Within r2SCAN+SOC, ScPtGaAl [#36] is found to have a volume per atom of 17 Å3/atom.
Mg4Pt2Ga3 [C2/m] was studied in MACE-MPA-0 (machine-learned potential), where its volume per atom equals 18 Å3/atom.
Ta8Pd [#139] was studied in DFT (r2SCAN), where its volume per atom equals 18 Å3/atom.
CrFe2Rh [#139] was studied in PET-OMat-S (machine-learned potential), where its volume per atom equals 13 Å3/atom.
Within DFT (r2SCAN), Y2CuAl3 [#8] is found to have a volume per atom of 20 Å3/atom.
Within DFT (PBEsol), SnGe2SeTe2 [#8] is found to have a volume per atom of 26 Å3/atom.
Bi2Te2S [#12] was studied in HSE06+D3, where its volume per atom equals 31 Å3/atom. As measured, Bi2Te2S (R-3m) has a volume of 32.29 Å³/atom (diffraction).
Within DFT (r2SCAN), AlBiO4 [#65] is found to have a volume per atom of 11 Å3/atom.